First-principles data

Compound & Space group & System & Theory & Result & measured \\
\hline
LuZnSn & Ima2 & - & PBEsol & density 9.337 g/cm³; mean distance to the nearest neighbour 2.720 Å; lattice constant a 4.400 Å; lattice constant b 8.436 Å; lattice constant c 6.882 Å; mean distance from the Lu site to its 12 nearest neighbours 3.220 Å & - \\
CaPd2As2 & I4/mmm & - & r2SCAN & density 7.054 g/cm³; mean distance to the nearest neighbour 2.650 Å; lattice constant a 4.302 Å; lattice constant c 10.24 Å; mean distance from the Ca site to its 18 nearest neighbours 3.377 Å & a = 4.299, c = 10.102 Å \\
SnPbS4 & I-4 & - & PBEsol & density 4.593 g/cm³; mean distance to the nearest neighbour 2.426 Å; lattice constant a 5.545 Å; lattice constant c 10.68 Å; mean distance from the Pb site to its 4 nearest neighbours 2.513 Å & - \\
Sn3S2Se4 & C2/m & - & PBE+D3(BJ) & density 5.514 g/cm³; mean distance to the nearest neighbour 2.651 Å; lattice constant a 13.58 Å; lattice constant b 3.787 Å; lattice constant c 8.876 Å; β of the conventional cell 103.7 ° & - \\
Cr3Pt & P63/mmc & - & r2SCAN & density 11.63 g/cm³; mean distance to the nearest neighbour 2.456 Å; lattice constant a 5.364 Å; lattice constant c 4.025 Å; shortest distance from Pt to another atom 2.644 Å & - \\
ZrSn2SiO8 & P3m1 & - & PBEsol & density 2.605 g/cm³; mean distance to the nearest neighbour 1.793 Å; lattice constant a 5.942 Å; lattice constant c 10.10 Å; mean distance from the Zr site to its 4 nearest neighbours 1.921 Å & - \\
cubic niobium mononitride & - & - & PBEsol & density 8.504 g/cm³; mean distance to the nearest neighbour 2.185 Å; lattice constant a 4.371 Å; mean distance from the Nb site to its 6 nearest neighbours 2.185 Å & density 8.47 g/cm³ (cubic, 298 K), a = 4.37 Å (NaCl type) \\
Y2SrTiO6 & R32 & - & PBEsol & density 4.686 g/cm³; mean distance to the nearest neighbour 2.021 Å; lattice constant a 5.807 Å; lattice constant c 14.90 Å; mean distance from the Sr site to its 3 nearest neighbours 2.322 Å & - \\
indium & P6_3/mmc & - & PBEsol & density 7.544 g/cm³; mean distance to the nearest neighbour 3.291 Å; lattice constant a 3.297 Å; lattice constant c 10.74 Å; mean distance from the In site to its 12 nearest neighbours 3.294 Å & In (tetragonal, I4/mmm): density 7.29 g/cm³ (calculated from X-ray cell) \\
ordered W0.5Mo0.5Te2 & P-6m2 & - & rev-vdW-DF2 & density 8.603 g/cm³; mean distance to the nearest neighbour 2.734 Å; lattice constant a 3.535 Å; lattice constant c 14.09 Å; mean distance from the Te site to its 3 nearest neighbours 2.734 Å & - \\
BaPdCdGa2 & P4/nmm & - & PBEsol & density 7.335 g/cm³; mean distance to the nearest neighbour 2.788 Å; lattice constant a 4.533 Å; lattice constant c 10.92 Å; mean distance from the Ba site to its 17 nearest neighbours 3.520 Å & - \\
H2TaNbO6 & R3 & - & PBE & density 6.706 g/cm³; mean distance to the nearest neighbour 1.560 Å; lattice constant a 4.687 Å; lattice constant c 14.52 Å; mean distance from the H site to its 6 nearest neighbours 2.183 Å & - \\
ordered GeS0.2Te0.8 & I4/mmm & - & PBE & density 5.794 g/cm³; mean distance to the nearest neighbour 2.849 Å; lattice constant a 4.192 Å; lattice constant c 29.54 Å; mean distance from the Ge site to its 6 nearest neighbours 2.964 Å & - \\
In2Sb2SeTe5 & Cm & - & PBEsol & density 6.640 g/cm³; mean distance to the nearest neighbour 2.906 Å; lattice constant a 19.59 Å; lattice constant b 4.227 Å; lattice constant c 7.255 Å; β of the conventional cell 97.68 ° & - \\
ordered Ga0.5Al0.5Ru & Fm-3m & - & PBEsol & density 9.354 g/cm³; mean distance to the nearest neighbour 2.583 Å; lattice constant a 5.965 Å; mean distance from the Ru site to its 8 nearest neighbours 2.583 Å & - \\
BaGeMoO6 & P312 & - & PBE & density 4.956 g/cm³; mean distance to the nearest neighbour 2.018 Å; lattice constant a 5.193 Å; lattice constant c 5.765 Å; mean distance from the Ba site to its 6 nearest neighbours 2.733 Å & - \\
MgCd2ZnS4 & P3m1 & P3m1 order with 20% unlike pairs & PBEsol & density 4.046 g/cm³; mean distance to the nearest neighbour 2.425 Å; lattice constant a 4.000 Å; lattice constant c 26.22 Å & - \\
NaLiZnS2 & I-4m2 & - & PBEsol & density 2.891 g/cm³; mean distance to the nearest neighbour 2.534 Å; lattice constant a 3.820 Å; lattice constant c 12.55 Å; mean distance from the Na site to its 8 nearest neighbours 3.216 Å & NaLiZnS2 (P-3m1): density 2.885 g/cm³ (calculated from X-ray cell) \\
RbO3Br & R3m & - & PBEsol & density 3.996 g/cm³; mean distance to the nearest neighbour 1.954 Å; lattice constant a 6.143 Å; lattice constant c 8.138 Å; mean distance from the Rb site to its 12 nearest neighbours 3.194 Å & a = 6.218, c = 8.099 Å (298 K, X-ray powder diffraction) \\
TiMoN & P2_1/c & - & PBEsol & density 7.362 g/cm³; mean distance to the nearest neighbour 2.024 Å; lattice constant a 4.973 Å; lattice constant b 5.948 Å; lattice constant c 5.060 Å; β of the conventional cell 108.0 ° & - \\
TaNbS5 & Amm2 & - & PBEsol & density 4.323 g/cm³; mean distance to the nearest neighbour 2.371 Å; lattice constant a 4.725 Å; lattice constant b 4.857 Å; lattice constant c 14.53 Å; mean distance from the S site to its first shell of neighbours 2.395 Å & - \\
PtGe4STe4 & Cm & - & rVV10 & density 6.371 g/cm³; mean distance to the nearest neighbour 2.708 Å; lattice constant a 7.978 Å; lattice constant b 4.064 Å; lattice constant c 16.83 Å; β of the conventional cell 100.9 ° & - \\
AgFeMn2O6 & R3 & - & PBEsol & density 6.048 g/cm³; mean distance to the nearest neighbour 1.900 Å; lattice constant a 4.970 Å; lattice constant c 14.23 Å; mean distance from the Ag site to its 3 nearest neighbours 2.177 Å & - \\
Rb2TeCl3I3 & R3m & - & PBEsol & density 3.823 g/cm³; mean distance to the nearest neighbour 2.919 Å; lattice constant a 7.964 Å; lattice constant c 18.64 Å; mean distance from the Rb site to its 12 nearest neighbours 3.927 Å & - \\
cubic perovskite SrNbO3 & - & +0.5% biaxial strain in the (001) plane & PBE & density 5.624 g/cm³; mean distance to the nearest neighbour 2.201 Å; shortest distance from Sr to its first shell of neighbours 2.875 Å; longest distance from Sr to its first shell of neighbours 2.886 Å; strain normal to the (001) plane -0.313 % & - \\
H4MgO2Cl2 & C2/m & - & r2SCAN & density 1.960 g/cm³; mean distance to the nearest neighbour 1.364 Å; lattice constant c 3.639 Å; mean distance from the Mg site to its 2 nearest neighbours 2.015 Å & a = 7.389, b = 8.55, c = 3.649 Å (powder, on the paper's own axes) \\
Sc2GaN3 & Cm & - & PBEsol & density 4.444 g/cm³; mean distance to the nearest neighbour 2.020 Å; lattice constant a 11.08 Å; lattice constant b 3.490 Å; lattice constant c 7.806 Å; β of the conventional cell 92.42 ° & - \\
Al6P5As & P3m1 & - & PBE & density 2.547 g/cm³; mean distance to the nearest neighbour 2.394 Å; lattice constant a 3.912 Å; lattice constant c 19.27 Å; mean distance from the Al site to its 4 nearest neighbours 2.400 Å & - \\
Li3Pt & Fm-3m & - & PBEsol & density 6.636 g/cm³ & - \\
Ba3Ti2PbO9 & Amm2 & - & PBE & density 6.720 g/cm³; mean distance to the nearest neighbour 2.137 Å; lattice constant a 4.136 Å; lattice constant b 17.53 Å; lattice constant c 5.856 Å; mean distance from the Pb site to its 6 nearest neighbours 2.159 Å & - \\
YAl4BN6 & P3m1 & - & PBE & density 3.668 g/cm³; mean distance to the nearest neighbour 1.853 Å; lattice constant a 3.147 Å; lattice constant c 15.40 Å; mean distance from the Y site to its 4 nearest neighbours 2.166 Å & - \\
rock-salt PbSe & Fm-3m & - & PBE & density 7.907 g/cm³; mean distance to the nearest neighbour 3.109 Å; lattice constant a 6.218 Å; mean distance from the Se site to its 6 nearest neighbours 3.109 Å & density 8.15 g/cm³ (300 K), a = 6.152 Å (rock-salt) \\